compound; space group; system; theory; remark; result; measured
Cd2ZnF6; Immm; -; PET-MAD-S 1.6 (machine-learned potential); without LO-TO splitting; ω_max(Γ) 419 cm⁻¹; -
Li5AgO2S; P4/mmm; +1.5% [100] uniaxial strain; PBE; doubtful; average electron effective mass 0.75 m₀; -
1T-hafnium diselenide; P-3m1; (0001)-plane biaxial strain: -1.5%; LDA; without LO-TO splitting; ω_max(Γ) 227 cm⁻¹; -
Na9Sn4; Cmcm; (001)-plane biaxial strain: +3%; r2SCAN; -; "distance from Na to its farthest first-shell neighbor 4.119 angstrom; ε_zz (z normal to the (001) plane) -0.241 %"; -
anhydrite II (calcium sulphate); -; (010)-plane biaxial strain: -1.5%; HSE06@PBE; -; calculated band-gap energy 8.2 eV; -
Tl3NbSe4; I-43m; (110)-plane biaxial strain: -1%; SevenNet-0 (machine-learned potential); -; average volume per atom 32 Å³ per atom; -
1:2 ordered perovskite barium magnesium niobate; -; -; r2SCAN; -; average volume per atom 14 Å³ per atom; volume 13.64 Å³/atom (diffraction)
Ta2NbCN2; Cm; ordered, space group Cm, 56% unlike pairs; r2SCAN; doubtful: it includes the strain energy of another functional's geometry; relative energy vs. Pm ordering -2.334 meV per atom; -
GaB2N2P; Cm; -; LDA; -; average electron effective mass 0.42 m₀; -
Ta2Zr3C5; P-6m2; -; PBE; -; density of states within about 0.2 eV of the Fermi energy 0.533 states/eV per atom; -
Pb2SnNbO6; P4/mmm; -; LAK; doubtful: it includes the strain energy of another functional's geometry; ΔE_f -1.9 eV/atom; -
RuCo2NiSi8; P2/m; (100)-plane biaxial strain: -3.6%; PBEsol; -; calculated band-gap energy 0.0 eV; -
aluminum nitride; -; (0001)-plane biaxial strain: +1.5%; WC; -; calculated E_g^dir 3.681 eV; unstrained AlN (2H, P63mc): band gap 6.2 eV (300 K)
CaMgB8; Pmn2_1; (001)-plane biaxial strain: -1.5%; PBE; -; "lattice constant a 4.326 angstrom; unit cell dimension b 5.333 angstrom; unit cell dimension c 7.987 angstrom; calculated density 2.719 g/cm^3; average nearest-neighbor distance ⟨d_NN⟩ 1.862 angstrom; min. B–1NN distance 1.662 angstrom"; -
Al4PAs3; Cm; -; GFN1-xTB (tight binding); without LO-TO splitting; ω_max(Γ) 402 cm⁻¹; -
lanthanum yttrium oxide; P3m1; +0.75% [0001] uniaxial strain; PBE; -; average electron effective mass 1.02 m₀; -
KCuTiN2; P-4m2; (001)-plane biaxial strain: -0.5%; GW (G0W0 from LDA); -; calculated band-gap energy 1.7 eV; -
TiAgGa2; Fm-3m; -; SCAN; -; calculated band-gap energy 0.0 eV; -
cubic Laves phase Au2Na; -; -; PET-MAD-S 1.6 (machine-learned potential); -; incompressibility 74 GPa; -
Pt4GeSi; P-6m2; constrained to the Ru4GeSi lattice; r2SCAN; -; density of states within about 0.2 eV of the Fermi energy 0.460 states/eV per atom; -
PtNiSi4; R-3m; -; PET-OMat-S (machine-learned potential); without LO-TO splitting; ω_max(Γ) 361 cm⁻¹; -
MnFe2Ni9; P4/mmm; -; r2SCAN; -; "density of states within about 0.4 eV of the Fermi energy 0.549 states/eV per atom; spin polarization P close to the Fermi level -45.31 %; maximum local spin moment 3.690 Bohr magnetons"; -
SnGeSeTe; -; sheet, -0.8% uniaxial strain along a shortest lattice vector; LDA; -; "strain energy 0.264 meV per atom; σ_2D (uniaxial, tensile positive) -0.459 N/m"; -
Zn3PbSn2P6; P-4m2; -; HSE03; -; calculated band-gap energy 0.7 eV; -